Simulation summary

1. 2H-GaP, (10-10) surface plane, 6.6-Å-thick slab: PBEsol ionization energy 5.3 eV; vs expt.: GaP (F-43m): ionisation energy = 6.01 eV
2. RbNaHI in P4mm, (110) surface plane, 12.3-Å-thick slab: PBE ionization energy 4.7 eV
3. GaS in P6_3mc, two-dimensional crystal, number of layers: 2: PBE0@PBE ionization energy 6.8 eV; vs expt.: GaS (P63/mmc): ionisation energy = 6.5 eV (ultraviolet photoemission in ultrahigh vacuum)
4. Ba2CaMoO6 in Fm-3m, (110) surface plane, 5.9-Å-thick slab: PW91 ionization energy 4.5 eV